DFT results

At the DFT-r2SCAN level, orthorhombic Pd2SmSi in Pnma shows a real part of the dielectric function at 633 nm of -0.20 and an imaginary part of the dielectric function at 633 nm of 22.
According to DFT-r2SCAN, Ca3Cu2Al3 in Pnma has an average net Bader charge per Ca atom of 1.32 e, an average net Bader charge per Cu atom of -1.80 e and an average net Bader charge per Al atom of -0.12 e.
According to r2SCAN+rVV10 shifted to the HSE06 gap, triclinic C8H12Br2O in P-1 has a photon energy at which the direct absorption coefficient reaches 1 μm⁻¹ of 5.92 eV, a theoretical absorption onset relative to the band gap of 0.05 eV, a photon energy at which the direct absorption coefficient reaches 10 μm⁻¹ of 6.11 eV, a coefficient of direct absorption for 589 nm light of 0.00 per μm and an ideal solar conversion efficiency of a 0.5 micron thick PV cell without phonon-assisted absorption of 0.0 %.
According to r2SCAN+rVV10, tetragonal LaFrTe4 in P4/nbm has a number of electrons in occupied 5d states per La atom of 1.9, a number of electrons in occupied 4f states per La atom of 0.2, a lanthanum 4f band centre (filled states only, valence band top at zero) of -1.57 eV, a number of electrons in occupied 5s states per Te atom of 1.8, a tellurium 5s band centre (filled states only, valence band top at zero) of -11.01 eV and a number of electrons in occupied 5p states per Te atom of 4.4.
According to DFT-r2SCAN, orthorhombic Ga2AgY in Cmcm has a resistivity × MFP, worst axis of 21.4 ×10⁻¹⁶ Ω m².
At the DFT-r2SCAN level, tetragonal Cu5Pd4 in I4/mmm shows a principal EFG component V_zz at the Pd site of -1.36 ×10²¹ V/m², a η of the EFG at Pd of 0.79, a Pd NQCC (absolute value) of 21.7 MHz and a highest-frequency Pd NQR line of 5.93 MHz.
At the DFT-r2SCAN level, monoclinic Pd2RuLa4 in C2/m shows a real part of the dielectric function at 633 nm of -1.9 and an imaginary part of the dielectric function at 633 nm of 20.
At the DFT-r2SCAN level, rhombohedral CaNa4P2 in R-3m shows an n-type DOS effective mass of 0.18 m₀, an effective density of states at the conduction band edge at 300 K of 1.9e+18 cm^-3, a ΔE to next CB of 1.41 eV, an effective mass of holes of 0.83 m₀, a density-of-states mass m_d* for holes of 2.7 m₀ and a valence-band effective DOS at 300 K of 1.1e+20 cm^-3.
At the DFT-r2SCAN level, tetragonal Ga4Rh3NiCa2 in P-4m2 shows a small-sphere absorption in water over the 400–700 nm range of 22 μm²/μm³ and a small-sphere absorption in water over the 700–1350 nm range of 4.3 μm²/μm³.
At the r2SCAN+rVV10 level, hexagonal BiNaKRb in P63mc shows a principal EFG component V_zz at the Rb site of -1.69 ×10²¹ V/m², a η of the EFG at Rb of 0.00, a Rb NQCC (absolute value) of 5.45 MHz, a highest-frequency Rb NQR line of 2.72 MHz, a principal EFG component V_zz at the K site of -0.42 ×10²¹ V/m² and a η of the EFG at K of 0.00.
At the r2SCAN+rVV10 level, triclinic AuHg2KBr8 in P-1 shows a principal EFG component V_zz at the K site of -2.52 ×10²¹ V/m², a η of the EFG at K of 0.24, a K NQCC (absolute value) of 3.68 MHz and a highest-frequency K NQR line of 1.86 MHz.
At the DFT-r2SCAN level, monoclinic Sn4Au2Co in C2/m shows an electronic DOS at the Fermi energy of 0.41 per eV per atom.
At the DFT-r2SCAN level, the 119Sn nuclear gamma resonance (NGR) spectrum of orthorhombic SnPt5Mg2 in Pbam shows a Sn isomer shift δ (vs. CaSnO3 or SnO2) of 1.24 mm/s, a QS(Sn) of -0.64 mm/s, a principal EFG component V_zz at the Sn site of 7.53 ×10²¹ V/m² and a η of the EFG at Sn of 0.33.
According to r2SCAN+U, double perovskite NbFeSr2O6 in I4/m has a theoretical E_g^dir of 2.65 eV.
At the DFT-r2SCAN level, rhombohedral ordered Hf0.75Ti0.25N in R-3m shows a fraction of daylight transmitted by a 10-nm-thick film of 61 %, an energy width ΔE of the hyperbolic window of 0.00 eV and an average interband ε₂ between 800 and 2500 nm of 20.
According to DFT-r2SCAN, tetragonal In4Ag2Sc in P4/mmm has a number of electrons in occupied 5p states per In atom of 2.2 and a band center ε_5p − E_F of occupied In states of -3.16 eV.
At the r2SCAN+rVV10 shifted to the HSE06 gap level, monoclinic InCuSrSe3 in P21/m shows a n(589 nm) at 23° from the a axis of 2.90, an index of refraction along b at a wavelength of 589 nm of 2.98 and a 589 nm refractive index for polarization 37° off the c-axis of 3.38.
At the DFT-r2SCAN level, rhombohedral TmHo3Li4S8 in R-3m shows an n-type DOS effective mass of 0.94 m₀, an effective density of states at the conduction band edge at 300 K of 2.3e+19 cm^-3, a ΔE to next CB of 0.01 eV, an effective mass of holes of 0.96 m₀, a density-of-states mass m_d* for holes of 2.8 m₀ and a valence-band effective DOS at 300 K of 1.2e+20 cm^-3.
According to r2SCAN shifted to the HSE06 gap, orthorhombic ZnHg2S3 in Cmc21 has a theoretical absorption onset relative to the band gap of 0.04 eV, a photon energy at which the direct absorption coefficient reaches 10 μm⁻¹ of 2.69 eV, a coefficient of direct absorption for 589 nm light of 7.1 per μm and an ideal solar conversion efficiency of a 0.5 micron thick PV cell without phonon-assisted absorption of 31.4 %.
When BiScO3 (C2) is measured, the volume is 13.73 Å³/atom (diffraction). At the DFT-r2SCAN level, BiScO3 in Pcca shows an average volume per atom of 15.1 Å³/atom.
At the DFT-r2SCAN level, orthorhombic AlCu2Yb2 in Immm shows a lightness (L*) of 87, an a* of -1, a color parameter b* of 3 and a chroma (C*_ab) of 3.
At the DFT-r2SCAN level, V4WRu in Cmmm shows a V–V nearest-neighbor distance of 2.59 Å, a shortest V–Ru bond length of 2.60 Å and a shortest V–W bond length of 2.60 Å.
According to r2SCAN+U, Rb2NiAuO4 in Cm has a shortest Ni–O bond length of 1.79 Å, a shortest Au–O bond length of 1.99 Å and a shortest Rb–O bond length of 2.78 Å.
At the DFT-r2SCAN level, tetragonal Am2RaK2O7 in I4/mmm shows an average atomic basin volume of potassium from Bader analysis of 20.5 Å^3, an average atomic basin volume of radium from Bader analysis of 25.4 Å^3, an average atomic basin volume of americium from Bader analysis of 14.4 Å^3 and an average atomic basin volume of oxygen from Bader analysis of 15.7 Å^3.